Simulation summary

DFT-HSE06 run on Cs₃OsF₇ (space group #127) finished: computed least direct gap = 2.25 eV
DFT-HSE06 run on LiHgPd₂F₈ (space group #12) finished: computed least direct gap = 0.48 eV
DFT-HSE06 run on Li₃MnO₂F₂ (space group #65) finished: computed least direct gap = 4.80 eV
r²SCAN+rVV10 run on (CH₆N₃)(BF₄) (space group #160) finished: computed least direct gap = 6.28 eV; vs experiment: optical gap = 6.42 eV (UV transmission cut-off edge)
DFT-HSE06 run on La₃AlCrSe₇ (space group #1) finished: computed least direct gap = 1.83 eV
DFT-HSE06 run on Na₃Y₂(BO₃)₃ (space group #38) finished: computed least direct gap = 5.65 eV, computed band gap with spin-orbit coupling = 5.65 eV
DFT-HSE06 run on BaCaCoN₂ (space group #12) finished: computed least direct gap = 1.62 eV
DFT-HSE06 run on NaCoAsO₄ (space group #148) finished: computed least direct gap = 4.05 eV
r²SCAN+U run on SrTiVO₅ (space group #15) finished: computed least direct gap = 0.45 eV
DFT-HSE06 run on CaAcOsO₆ (space group #149) finished: computed least direct gap = 0.90 eV
r²SCAN+rVV10 run on C₁₈H₁₄N₄OS (space group #4) finished: computed least direct gap = 1.95 eV
DFT-r2SCAN run on TbCmV2O8 (space group I-4m2) (remark: 4f levels left out) finished: computed least direct gap = 2.49 eV, computed band gap with spin-orbit coupling = 1.86 eV
r²SCAN+U run on CoV₃O₈ (space group #45) finished: computed least direct gap = 1.69 eV
DFT-HSE06 run on LiCuCl₄ (space group #14) finished: computed least direct gap = 1.66 eV, computed band gap with spin-orbit coupling = 1.55 eV
r²SCAN+rVV10 run on SrCaHgP₂ (space group #36) finished: computed least direct gap = 0.84 eV, computed band gap with spin-orbit coupling = 0.85 eV
DFT-HSE06 run on LiIn₂AsO₆ (space group #146) finished: computed least direct gap = 3.78 eV, computed band gap with spin-orbit coupling = 3.74 eV
DFT-HSE06 run on CsCeHgBr₆ (space group #149) finished: computed least direct gap = 3.15 eV
DFT-HSE06 run on Rb₃Nb₃O₆(BO₃)₂ (space group #157) finished: computed least direct gap = 4.11 eV, computed band gap with spin-orbit coupling = 4.05 eV
DFT-r2SCAN run on Na3V5O14 (space group P31m) finished: computed least direct gap = 2.56 eV
DFT-HSE06 run on Ba(BrO₃)₂·H₂O (space group #15) finished: computed least direct gap = 6.10 eV, computed band gap with spin-orbit coupling = 6.01 eV
DFT-HSE06 run on FrRb₂I₃ (space group #164) finished: computed least direct gap = 4.74 eV, computed band gap with spin-orbit coupling = 4.39 eV, computed least direct gap with spin-orbit coupling = 4.39 eV
DFT-HSE06 run on scandium hydroxide (space group #148) finished: computed least direct gap = 7.22 eV, computed band gap with spin-orbit coupling = 7.16 eV
r²SCAN+rVV10 run on C₁₄H₁₄Cl₂FeN₃O₃ (space group #2) finished: computed least direct gap = 1.63 eV
DFT-HSE06 run on phosphorus pentafluoride (space group #87) finished: computed least direct gap = 9.12 eV, computed band gap with spin-orbit coupling = 8.98 eV
DFT-HSE06 run on TmNi₂SbO₆ (space group #146) (remark: 4f levels left out) finished: computed least direct gap = 4.31 eV, computed band gap with spin-orbit coupling = 4.19 eV
r²SCAN+U run on Cs₃NpCl₆ (space group #12) finished: computed least direct gap = 2.86 eV, computed band gap with spin-orbit coupling = 2.73 eV
DFT-HSE06 run on Ca₃C₃Se (space group #1) finished: computed least direct gap = 2.00 eV, computed band gap with spin-orbit coupling = 1.40 eV
r²SCAN+rVV10 run on C₁₁H₁₇ClO₂ (space group #2) finished: computed least direct gap = 4.61 eV
r²SCAN+rVV10 run on Na₃Eu₃Bi₂Sb (space group #189) finished: computed least direct gap = 0.26 eV, computed band gap with spin-orbit coupling = 0.12 eV
DFT-HSE06 run on Rb₂HoYO₄ (space group #164) (remark: 4f levels left out) finished: computed least direct gap = 5.36 eV
DFT-r2SCAN run on LiPtInO₄ (space group #74) finished: computed least direct gap = 2.06 eV, computed band gap with spin-orbit coupling = 2.05 eV
DFT-HSE06 run on AgNb₁₃O₃₃ (space group #5) finished: computed least direct gap = 3.33 eV, computed band gap with spin-orbit coupling = 3.08 eV